Formula; Symmetry; System; measured; Method; Remark; Electron effective mass [m_e]
Zr2SiGeO8; Imm2; -; -; DFT-PBEsol; -; 0.49
Al4Te2SeS; P3m1; uniaxial strain ε = +1% along [1-100]; -; GLLB-SC; -; 0.44
InGaP2; R3m; (0001) in-plane biaxial strain of -1%; InGaP2 (alloy, F-43m): electron mass = 0.092 m_e (film, optically detected cyclotron resonance); DFT-PBE; -; 0.07
In2ScLaO6; P-6m2; -; -; DFT-PBEsol; -; 0.26
CdZnSe2; Cm; (001) in-plane biaxial strain of -0.8%; -; DFT-PBEsol; -; 0.07
Cd8S5Se3; P3m1; -; -; DFT-PBEsol; -; 0.08
SnSiO4; Pmma; under 1.5 GPa; -; GLLB-SC; -; 0.63
cubic perovskite SrSnO3; -; -; -; GLLB-SC; -; 0.26
ScAlB2N4; R3m; -; -; DFT-PBEsol; -; 3.48
Mg3Hg3S4Se2; Cm; -; -; DFT-PBEsol; doubtful; 0.19
WMoS4; R3m; +2.25% biaxial strain parallel to (0001), zero out-of-plane strain; -; GFN1-xTB (tight binding); doubtful: it relaxed to a cell whose proportions differ from the given one's by over 8%; 0.79
In2Al2SbPAs2; P1; P1 order with 67% unlike pairs; -; DFT-r2SCAN; -; 0.11
forsterite (Mg2SiO4); Pnma; uniaxial strain ε = -0.8% along [100]; -; DFT-r2SCAN; -; 0.42
BaSnZr2O6; I-42m; -; -; DFT (LDA); doubtful; 0.54
NaBiPb2O6; P4mm; -; -; DFT-PBE; -; 0.30
ScIn2AlN4; C2; -; -; r2SCAN+D3(BJ)-ATM; -; 0.23